Calculated properties

| Formula | Symmetry | Case | Theory | Remark | Result | experimental value |
|---|---|---|---|---|---|---|
| Ba3FeSn2O9 (barium iron tin oxide) | P-3m1 | -1.6% uniaxial strain along [11-20] | PBEsol | - | volume 13.3 Å³/atom | - |
| Zr3Au3Zn3Al2Ga | P-1 | on the lattice of Ti3Au3Zn3Al2Ga | HSE06 | - | calculated band gap 0.00 eV | - |
| intermetallic ScPd2Ga4 | R-3m | +1% uniaxial strain along [11-20] | r²SCAN | - | density of states within about 0.2 eV of the Fermi level 0.318 states/eV per atom; energy relative to the unstrained cell 0.575 meV/atom; uniaxial stress, positive in tension 1.102 GPa | - |
| Mo4S6TeSe | Pm | - | rev-vdW-DF2 | - | calculated smallest direct gap 1.079 eV | - |
| MnRhCoGe (manganese rhodium cobalt germanide) | F-43m | +2% uniaxial strain along [111], other dimensions held | r²SCAN | - | net magnetic moment 1.27 μB/atom | MnRhCoGe (LiMgPdSn-type (Y-type) cubic Heusler, F-43m): saturation moment per atom 1.225 μB (5 K, vibrating sample magnetometry up to 50 kOe) |
| Cs2LiRhF6 (cesium lithium rhodium fluoride) | Fm-3m | - | LDA | doubtful | hole mass (harmonic mean over directions) 7.224 m_e | - |
| BaMoWO6 | P-31m | - | r²SCAN | - | formation energy -2.45 eV/atom | - |
| WAs | Pnma | +2% biaxial strain in the (001) plane | HSE06 | - | volume 16.4 Å³/atom | - |
| SrCu2SiS4 | I-42m | - | r²SCAN | - | volume 19.7 Å³/atom | - |
| Ti2Si2MoC5 | P3m1 | - | HSE12s | - | calculated band gap 0.00 eV | - |
| Pb3ZrTiRuO9 | Amm2 | - | MACE-MPA-0 (machine-learned potential) | - | volume 13.7 Å³/atom | - |
| ZrMoSe4 (zirconium molybdenum selenide) | Cm | - | r²SCAN-L | doubtful: it includes the strain energy of another functional's geometry | formation energy -0.92 eV/atom | - |
| BaAuP (barium gold phosphide) | I-4m2 | on the lattice of SrAuP | AM05+U+SOC | - | calculated band gap 0.00 eV | - |
| intermetallic Nb5Ir7 | Pmm2 | - | r²SCAN | - | lattice constant a 2.826 Å; lattice constant b 13.71 Å; lattice constant c 4.832 Å; density 16.05 g/cm³; mean distance to the nearest neighbour 2.747 Å; shortest distance from Ir to its first shell of neighbours 2.716 Å | - |
| Li2Ta2Se3S | P3m1 | - | LDA | - | volume 16.4 Å³/atom | - |
| C12H9NOS2 | P21/c | - | r²SCAN+D3(BJ) | - | volume 10.7 Å³/atom | volume 11.04 Å³/atom (100 K, diffraction) |
| VCu3 | P63/mmc | - | MACE-MPA-0 (machine-learned potential) | not the ground state | shear modulus (Hill average) 48.26 GPa; Young's modulus (Hill average) 129.0 GPa; energy relative to the P4/mmm structure 101.5 meV/atom; Poisson's ratio (Hill average) 0.336; longitudinal speed of sound in a polycrystal 4.976 km/s; transverse speed of sound in a polycrystal 2.473 km/s | - |
| hydrogen bromide (HBr) | Fm-3m | at 1.5 GPa | r²SCAN+rVV10 | - | reflectance at 589 nm 43.29 %; refractive index at 589 nm 3.978; extinction coefficient at 589 nm 1.811; refractive index at 193 nm 0.405; extinction coefficient at 193 nm 0.194 | - |
| Mg2YWO6 (magnesium yttrium tungsten oxide) | R3 | - | RPA@r²SCAN | - | formation energy -2.86 eV/atom | - |
| intermetallic MgPt4Zn3 | I4/mmm | - | PET-OMAD-S (machine-learned potential) | - | elastic constant C44 82.76 GPa; Poisson's ratio (Hill average) 0.324; longitudinal speed of sound in a polycrystal 4.227 km/s; transverse speed of sound in a polycrystal 2.158 km/s; elastic Debye temperature 296.9 K | - |
| double perovskite La2FeCoO6 | R-3 | -2.25% uniaxial strain along [0001] | BLYP | - | largest spin moment on one atom 3.537 μB | - |
| Sn2SiGeO8 | I-4m2 | - | SevenNet-l3i5+D3(BJ) (machine-learned potential) | - | bulk modulus 191 GPa | - |
| C12O12Ru4S4 | I-43m | at 4.5 GPa | rVV10 | without LO-TO splitting | highest zone-center phonon frequency 2081 cm-1 | - |
| Gd2MoO2 (gadolinium molybdenum oxide) | I4/mmm | +1% uniaxial strain along [001] | HSE06 | - | largest spin moment on one atom 6.865 μB | - |
| C8H6S2 | P21/c | +2.4% shear strain between [001] and [010] | r²SCAN+D3(BJ) | without LO-TO splitting | highest zone-center phonon frequency 3248 cm-1 | - |
| intermetallic Pt3Cu5 | P4mm | - | EAM (force field) | - | bulk modulus 157 GPa | - |
| PbCd2SeTe2 | I4/mmm | - | PBEsol | - | formation energy -0.35 eV/atom | - |
| intermetallic VAu3 | Pm-3m | - | HSE06 | - | net magnetic moment 0.82 μB/atom | - |
| intermetallic TiNi2Pt | P4/mmm | - | r²SCAN-L | - | calculated band gap 0.00 eV | - |
| Na2AlH5 (sodium aluminum hydride) | P4/mmm | - | LDA | - | mean electron effective mass 0.42 m_e | - |
| intermetallic MoPd4Ag | Pmmm | +2.4% biaxial strain in the (010) plane | HSE06 | - | calculated band gap 0.00 eV | - |
| GeAt2 | P63mc | - | r²SCAN+rVV10 | - | lattice constant a 4.313 Å; lattice constant c 14.14 Å; density 7.181 g/cm³; mean distance to the nearest neighbour 3.082 Å | - |